Task: estimate the HSE03 result for a (100)-oriented surface of tetragonal BaMnFeAs2 (I-4m2, No. 119) (d_slab = 5.9 Å).
Answer: density of states within about 0.2 eV of the Fermi level 0.333 states/eV per atom, spin polarisation near the Fermi level 33.23 % and largest spin moment on one atom 3.946 μB

Task: estimate the r2SCAN meta-GGA result for Zn4InPbSi2As8 (Amm2).
Answer: formation energy -0.22 eV/atom

Task: estimate the WC result for Ge on the O site (Ge_O) (4-fold site) in tetragonal BaZrO3 (I4/mcm, No. 140) (1 of 24 replaced).
Answer: net spin moment of the cell 2 μB and largest spin moment on one atom 0.505 μB

As measured, undoped RuSi (P213) has a band gap of 0.31 eV (activated resistivity).
Q: What does ωB97X give for Pd substituting for Si in FeSi-type RuSi (P213) (12.5% Pd) (remark: doubtful)?
A: The calculated widest gap near the Fermi level is 3.783 eV and the calculated gap between filled and empty levels is 3.783 eV.

Task: estimate the PBEsol+DMFT result for tetragonal Cs2PdHgBr6 (I4/mmm, No. 139).
Answer: largest lasting moment of a d shell in the paramagnet 0.007 μB and largest instantaneous moment of a d shell 0.832 μB

Task: estimate the DFT (PBEsol) result for Cu on the Li site (Cu_Li) (13-fold site) in trigonal Li2Sb (P31c, No. 159) (1 of 36 replaced) (remark: doubtful).
Answer: substitution energy 1.29 eV

Q: What does DFT (PBEsol) give for a film, in (110) orientation, of MnFeAl2 (around 8 angstroms thick, outermost iron swapped out for ruthenium)?
A: The mean distance to the nearest neighbour is 2.510 Å, the height between the outermost atoms is 6.737 Å and the distance from a replaced site to the nearest atom of the rest of the film is 2.517 Å.

Task: estimate the PBEsol+D3(BJ) result for a neutral vacancy on the Al sublattice (V_Al) (next to 2 As and 2 P) in tetragonal ordered Ga0.25Al0.75P0.5As0.5 (P-4m2, No. 115) (32-atom supercell, referenced to the pure elements) (remark: doubtful: it includes the strain energy of another functional's geometry).
Answer: formation energy 4.39 eV

Task: estimate the r2SCAN meta-GGA result for Cd4MgSTe4 (P1).
Answer: volume 32.6 Å³/atom

Task: estimate the PET-OMat-S (machine-learned potential) result for In on the Mn site (In_Mn) in cubic MnFe2Si (Fm-3m, No. 225) (1 of 8 replaced).
Answer: substitution energy 2.36 eV

Q: What does HSE06 hybrid DFT give for a neutral Se vacancy (site 2 of 2) in Y6Ge2Se3S (P-1) (36-atom cell, from the pure elements) (remark: doubtful: it includes the strain energy of another functional's geometry)?
A: The formation energy is 4.52 eV.

Q: What does HSE06 hybrid DFT give for triclinic ordered Hg0.25Zn0.75S0.25Se0.75 (P1, No. 1)?
A: The lattice constant a is 4.049 Å, the lattice constant b is 7.038 Å and the lattice constant c is 7.062 Å.

Task: estimate the r2SCAN meta-GGA result for a (11-20)-oriented surface of rhombohedral MgBiO3 (R-3, No. 148) (d_slab = 8.4 Å).
Answer: surface energy 0.90 J/m2

Task: estimate the HISS result for the neutral H interstitial (H_i) in trigonal CaInGaF6 (P312, No. 149) (simulation box of 27 atoms).
Answer: calculated gap between filled and empty levels 2.299 eV, net spin moment of the cell 1 μB and largest spin moment on one atom 0.106 μB

Q: What does DD-RSH-CAM give for Hf substituting for Ta in Ba3MgTa2O9 (P-3m1) (1 in 6) (remark: doubtful: the run may have ended in a false, metastable or unconverged electronic or spin state)?
A: The calculated widest gap near the Fermi level is 5.141 eV, the calculated gap between filled and empty levels is 0.000 eV and the largest spin moment on one atom is 0.303 μB.

Task: estimate the vdW-DF3-opt2 result for neutral antisite Au on the Sb sublattice (Au_Sb) in hexagonal Au2Ga2Sb (P63/mmc, No. 194) (30-atom supercell, referenced to the pure elements) (remark: doubtful: it includes the strain energy of another functional's geometry).
Answer: formation energy 0.06 eV

Q: What does r2SCAN+D3(BJ)-ATM give for Ta4Ru3Al (P4/mmm)?
A: The volume is 16.0 Å³/atom.

Q: What does DFT-LDA give for a (110)-oriented surface of monoclinic Sc5Co2 (C2/c, No. 15) (d_slab = 10.8 Å)?
A: The work function is 3.24 eV.

Q: What does DFT (PBEsol) give for Au3In5Sb (Imm2)?
A: The calculated band gap is 0.00 eV.

Task: estimate the r2SCAN+D3(BJ) result for monoclinic Mo2ReSSe5 (Cm, No. 8).
Answer: formation energy -0.60 eV/atom

Task: estimate the r2SCAN+D3(BJ) result for a neutral vacancy on the Ga sublattice (V_Ga) (site 3 of 3) in monoclinic In3Ga3SeTe5 (Cm, No. 8) (simulation box of 36 atoms).
Answer: mean outward shift of the defect site's first shell of neighbours -0.270 Å and largest shift of a host atom 0.874 Å

Q: What does r2SCAN meta-GGA give for a (100)-oriented surface of tetragonal Sc5GeTe4 (I4/m, No. 87) (d_slab = 4.6 Å)?
A: The density of states within about 0.2 eV of the Fermi level is 0.681 states/eV per atom.

As measured, PrAlGe (I41md) has a saturation moment per atom of 0.8167 μB (along c, 2 K, saturation magnetization).
Task: estimate the DFT (PBEsol) result for PrAlGe (I41md).
Answer: magnetic moment 0.75 μB/atom

Q: What does PET-OMAD-S (machine-learned potential) give for Al substituting for Si (next to 8 Mo and 2 Si) in tetragonal Mo5Si3 (I4/mcm) (1 in 18)?
A: The substitution energy is 0.80 eV.